Computed values

When a freestanding sheet of SnGeS$_4$ is calculated with DFT-PBE, the IP is 6.5 eV. We ran GFN1-xTB (tight binding) on diamond-cubic Ge (Fd-3m) and found that its volume is 24 Å³ per atom. In the lab, Ge (Fd-3m) shows a volume of 22.63 Å³/atom (diffraction). When hexagonal Zr$_3$Cu$_3$PdSi$_2$ (P-62m) is calculated with DFT-PBE (remark: doubtful: it includes the strain energy of another functional's geometry), the ΔE$_{mix}$ vs. P31m Zr$_3$Cu$_4$Si$_2$ and P31m Zr$_3$Pd$_4$Si$_2$ is 20.87 meV atom⁻¹. We ran DFT-PBEsol on hexagonal MoP(11-20) surface (P-6m2) (8.0 Å film) and found that its mean NN distance is 2.397 Å, its height difference between the highest and lowest nuclei in the film is 6.631 Å and its minimum interatomic distance is 2.366 Å. We ran DFT-PBEsol on orthorhombic PtNiSi$_2$ (Pmc2$_1$) and found that its heat of formation is -0.7 eV/atom. We ran DFT-PBE on double perovskite Ba$_2$NiWO$_6$ and found that its volume is 14 Å³ per atom. Experimentally, it has a volume of 13.12 Å³/atom (diffraction). When cubic HfZrMo$_4$ (F-43m) is calculated with DFT-PBE, the lattice parameter a is 7.586 Å. When tetragonal LaCu$_2$Ge$_2$(100) surface (I4/mmm) (4.2 Å film) is calculated with DFT-PBE (remark: doubtful), the electronic DOS in a window of about ±0.2 eV centered on the Fermi energy is 0.334 states/eV per atom. We ran PBE+D4 on AlN(10-10) surface (8.1 Å film) and found that its electron affinity (EA) is 3.0 eV. When AlN (wurtzite, P63mc) is measured, the electron affinity is 1.9 eV (298 K). When the (11-20) surface of CoAl3 (R-3m) (8.4 Å film) is calculated with DFT (LDA), the electronic DOS in a window of about ±0.2 eV centered on the Fermi energy is 0.756 states/eV per atom, the spin polarization near E$_F$ is -27.10 % and the highest spin magnetic moment among all atomic sites is 0.813 μB. We ran DFT-r2SCAN on Pt2Mo-type VNi$_2$(010) surface (Immm) (8.8 Å film) (remark: doubtful: it includes the strain energy of another functional's geometry) and found that its surface energy σ is 3.2 J/m^2. When a freestanding sheet of monoclinic TaMoSe$_4$ (Cm) (1 layer) is calculated with r2SCAN+D3(BJ), the electronic DOS in a window of about ±0.2 eV centered on the Fermi energy is 0.511 states/eV per atom. We ran HSEsol on P substituting for Se in hexagonal Al$_2$TeSe (P6$_3$mc) (1 in 8) (remark: doubtful) and found that its total spin magnetic moment of the cell is 0.500 μB and its highest spin magnetic moment among all atomic sites is 0.107 μB. When tetragonal TaNbC$_2$(110) surface (P4/mmm) (4.4 Å film) is calculated with DFT (LDA) (remark: doubtful: it includes the strain energy of another functional's geometry), the surface energy σ is 2.2 J/m^2. When the (001) surface of In2Ga (I4/mmm) (12.6 Å film) is calculated with DFT-PBEsol, the electronic DOS in a window of about ±0.2 eV centered on the Fermi energy is 0.398 states/eV per atom. When monoclinic Sn$_3$Ge$_2$Si$_{11}$ (Cm) is calculated with DFT-HSE06, the calculated largest gap near E$_F$ is 0.333 eV and the calculated energy separation between the highest filled and lowest empty states is 0.333 eV. When neutral H in an interstitial position in tetragonal FeN (I-4m2) (under +2.4% of biaxial strain in the (001) plane, 32-atom cell, Fe-rich) is calculated with PET-OMat-S (machine-learned potential), the defect formation enthalpy ΔH$_f$ is 0.9 eV. We ran DFT-PBEsol on the (11-20) surface of wurtzite GaAs (P63mc) (8.0 Å film) and found that its calculated band gap is 1.4 eV. Experimentally, bulk GaAs (zincblende, F-43m) has a band gap of 1.42 eV (298 K). When a freestanding sheet of orthorhombic MgSn$_3$O$_4$ (Pmm2) (1 layer) is calculated with DFT (LDA) (remark: doubtful), the electron affinity (EA) is 2.7 eV. When orthorhombic HfTiZr$_2$O$_8$ (C222) is calculated with DFT (LDA), the calculated largest gap near E$_F$ is 2.910 eV and the calculated energy separation between the highest filled and lowest empty states is 2.910 eV. We ran DFT-PBEsol on cubic PdSi(001) surface (P2$_1$3) (7.3 Å film) (remark: doubtful: it includes the strain energy of another functional's geometry) and found that its surface energy σ is 0.8 J/m^2. When C substituting for N (next to 6 Al) in cubic Al$_3$GaN$_4$ (Pm-3m) (1 in 16) is calculated with r2SCAN+D3(BJ) (remark: doubtful), the total spin magnetic moment of the cell is 0.341 μB and the highest spin magnetic moment among all atomic sites is 0.044 μB. When the (11-20) surface of MgZnTe2 (P3m1) (11.2 Å film) is calculated with DFT-PBE, the electron affinity (EA) is 3.5 eV. We ran BLYP on the (110) surface of antifluorite K2PtCl6 (Fm-3m) (10.3 Å film) and found that its electron affinity (EA) is 4.7 eV.